Simulation summary

Within MACE-MPA-0 (machine-learned potential), orthorhombic BeSiN2 in Pna21 is found to have an atomic volume of 9 Å³ per atom. As measured, it has a volume of 8.36 Å³/atom (diffraction). RbCs3Br4F4 in Amm2, orthorhombic was studied in PBEsol, where its atomic volume equals 29 Å³ per atom. Within r2SCAN, Ta2WMoP4 in P-6m2 is found to have an atomic volume of 15 Å³ per atom. Within HSE06, Ga2NiCuZr8 in P422, tetragonal is found to have an atomic volume of 20 Å³ per atom. Within HSE06, AgPt4 in C2/m, monoclinic is found to have an atomic volume of 15 Å³ per atom. Within MACE-MPA-0 (machine-learned potential), NiRu4Zr5 in P4/mmm, tetragonal is found to have an atomic volume of 17 Å³ per atom. Cd2RbKF6 in Fm-3m, cubic was studied in AM05, where its atomic volume equals 17 Å³ per atom. GaZnMgY3 in Cm, monoclinic was studied in r2SCAN, where its atomic volume equals 24 Å³ per atom. Within r2SCAN, PbBrI in P-62m, hexagonal is found to have an atomic volume of 33 Å³ per atom. Within r2SCAN, Rb2MnHgCl6 in Fm-3m (remark: not the ground state) is found to have an atomic volume of 28 Å³ per atom. PdSr3P4 in Immm, orthorhombic was studied in PBEsol, where its atomic volume equals 24 Å³ per atom. Y3LaO6 in Cm, monoclinic was studied in PBEsol, where its atomic volume equals 14 Å³ per atom.